DFT results

Cu₂SiS₃ [No. 36] (under uniaxial strain of +2% in the [100] direction, other dimensions fixed) was studied in r²SCAN, where its average nearest-neighbor distance equals 2.182 angstrom, its minimum first-shell distance around Si equals 2.107 angstrom and its largest Si–ligand distance in the first coordination shell equals 2.256 angstrom.
As measured, unstrained TaS2 (P63/mmc) has a volume of 19.18 Å³/atom (diffraction). Within LDA, 2H-TaS₂ (uniaxial strain ∥ [11-20]: +1.5%) is found to have a volume per atom of 18.0 Å³/atom.